First-principles data

Within mBEEF, InCuNi2 (Pmmn) is found to have a density of states within about 0.2 eV of the Fermi level of 0.455 states/eV per atom.
Within vdW-DF2, Ru5W2 (R-3m) is found to have a density of states within about 0.2 eV of the Fermi level of 1.151 states/eV per atom.
AlB2-type CrB2 (P6/mmm) was studied in WC, where its density of states within about 0.2 eV of the Fermi level equals 0.746 states/eV per atom, its mean Fermi velocity equals 2.914 10⁵ m/s, its spin polarisation near the Fermi level equals 41.89 % and its largest spin moment on one atom equals 1.132 μB. Experiment gives it an ordered moment of 0.5 μB (hexagonal C32 (AlB2-type), single crystal, for Cr, neutron scattering).
Within r2SCAN meta-GGA, MgTaRuCu (F-43m) is found to have a density of states within about 0.2 eV of the Fermi level of 0.582 states/eV per atom, a mean Fermi velocity of 4.405 10⁵ m/s, a shear modulus (Hill average) of 55.29 GPa, a Young's modulus (Hill average) of 149.9 GPa, an elastic constant C11 of 212.2 GPa and an elastic constant C12 of 154.0 GPa.